Simulation summary

| formula | space group | measured | method | calculated least direct gap with spin-orbit coupling [eV] |
|---|---|---|---|---|
| rhombohedral NaO<sub>12</sub>P<sub>3</sub>SnTi | R3c | - | DFT (r2SCAN) | 3.06 |
| tetragonal Br<sub>2</sub>Cl<sub>2</sub>Rb<sub>2</sub>Sn | I4/mmm | - | r²SCAN+rVV10 | 1.36 |
| BaMgBiF | P4/nmm | band gap = 0.9 eV (LaOAgS-type (1111) tetragonal, powder, diffuse reflectance) | r²SCAN+rVV10 | 0.79 |
| orthorhombic BaCl<sub>8</sub>PbSr<sub>2</sub> | Pmmm | - | r²SCAN+rVV10 | 4.00 |
| monoclinic S<sub>6</sub>Sb<sub>2</sub>Tl<sub>3</sub>Y | C2/m | - | r²SCAN+rVV10 | 0.95 |
| CsRbZn$_{2}$Sb$_{2}$ | P$\bar{3}$m1, trigonal | - | r²SCAN+rVV10 | 0.73 |
| ZnBeTe2 | Pmc21 | - | r²SCAN+rVV10 | 2.05 |
| SrBiCuS3 | Pnma | - | DFT (r2SCAN) | 0.76 |
| NaLi2TlBr6 | R3 | - | r²SCAN+rVV10 | 1.86 |
| tetragonal Li<sub>2</sub>PSe<sub>4</sub>Tl | I-42m | - | r²SCAN+rVV10 | 1.72 |
| monoclinic Ga<sub>2</sub>Te<sub>3</sub> | C2/m | - | r²SCAN+rVV10 | 0.50 |
| tetragonal AuLi<sub>2</sub>PS<sub>4</sub> | I-4 | - | DFT (r2SCAN) | 2.27 |
| Pb$_{2}$HgO$_{2}$IBr | Cm, No. 8 | - | r²SCAN+rVV10 | 2.35 |
| orthorhombic Na<sub>2</sub>Sb<sub>2</sub>SrZn | Pmc2<sub>1</sub> | - | r²SCAN+rVV10 | 0.27 |
| cubic LaO<sub>6</sub>Ra<sub>2</sub>Sb | Fm-3m | - | DFT (r2SCAN) | 4.63 |
| rhombohedral CaH<sub>6</sub>Pt | R-3m | - | DFT (r2SCAN) | 3.67 |
| rhombohedral O<sub>13</sub>Pb<sub>4</sub>ScTa<sub>3</sub> | R3m | - | DFT (r2SCAN) | 2.35 |
| LiMgPaS4 | Imma | - | DFT (r2SCAN) | 1.84 |
| monoclinic AuBr<sub>2</sub>I<sub>2</sub>K | P2<sub>1</sub>/c | - | r²SCAN+rVV10 | 1.11 |
| Sr3PtGa10O20 | C2/m | - | DFT (r2SCAN) | 2.66 |
| monoclinic HInTe | C2/m | - | r²SCAN+rVV10 | 1.64 |
| tetragonal Ac<sub>2</sub>BaBeS<sub>5</sub> | I4/mcm | - | DFT (r2SCAN) | 2.67 |
| tetragonal S<sub>4</sub>SnTl<sub>2</sub>Zn | I-42m | - | r²SCAN+rVV10 | 0.79 |
| monoclinic IMgS<sub>2</sub>Sb | C2/m | - | r²SCAN+rVV10 | 1.44 |